First-principles data

With PBE+U, we obtain for Cr7MnO12 (R-3) a net moment of 1.25 μB/atom.
With PET-OMat-S (machine-learned potential), we obtain for Pd3Pt3Fe2 (P4mm) (-1.5% biaxial strain parallel to (001)) an energy relative to the unstrained cell of 4.651 meV/atom and a mean in-plane stress, positive in tension of -3.424 GPa.
With PBEsol, we obtain for Zr2PbBaO6 (Cm) (remark: doubtful) a hole mass (harmonic mean over directions) of 1.628 m_e.
Calculations on ordered Sn0.5Si0.5O2 (Cmmm) (-1% biaxial strain parallel to (001)) with PW91 yield a volume of 10.1 Å³/atom.
Calculations on Ba3SrNb2O9 (P63/mmc) with PBE yield a volume of 17.0 Å³/atom. Measurements on it find a volume of 16.33 Å³/atom (diffraction).
With MACE-MPA-0 (machine-learned potential), we obtain for InNbO4 (Cmmm) a volume of 13.0 Å³/atom. As measured, InNbO4 (P2/c) has a volume of 11.96 Å³/atom (diffraction).
Calculations on D022 Al3Ta (I4/mmm) with LDA yield a lowest optical phonon at the zone centre (negative if imaginary) of 162.0 cm⁻¹.
With PET-OMat-S (machine-learned potential), we obtain for Ga2NP (P3m1) (12% unlike-species pairs, P3m1 ordering) an energy relative to the P3m1 order with 25% unlike pairs of -10.58 meV/atom.
Calculations on Sn3La2SrO9 (P-3m1) (10 GPa) with PBEsol yield a density of states within about 0.4 eV of the Fermi level of 0.436 states/eV per atom.
With PBE, we obtain for Cu3CoNi2P3 (Amm2) (-1% biaxial strain in the (010) plane) a longest distance from P to its first shell of neighbours of 2.519 Å.
Calculations on Pb4C3Ge (P-43m) with PBE+D3(BJ) yield an energy of formation of 1.30 eV/atom.
With GFN1-xTB (tight binding), we obtain for GeSi2N4 (Pm) (-0.75% biaxial strain parallel to (010)) (remark: doubtful) a mean electron mass of 1.38 m_e.
Calculations on ordered W0.25Mo0.75N (P-6m2) with MACE-MPA-0 (machine-learned potential) yield a bulk modulus of 439 GPa.
Calculations on Ge2SiC (P-6m2) (1.5 GPa) with r2SCAN+D3(BJ) yield a change in volume of -7.756 %.
With r2SCAN, we obtain for TaTi3O8 (P2/m) (keeping the Ti3VO8 lattice) (remark: doubtful) a density of states within about 0.4 eV of the Fermi level of 0.325 states/eV per atom and a spin polarisation near the Fermi level of 41.39 %.
Calculations on ScVPSb (P63mc) (at 15 GPa) with PBE yield a lattice constant a of 3.486 Å, a lattice constant c of 12.67 Å, a density of 6.195 g/cm³, a mean distance to the nearest neighbour of 2.436 Å, a shortest distance from P to its first shell of neighbours of 2.306 Å and a longest distance from P to its first shell of neighbours of 2.466 Å.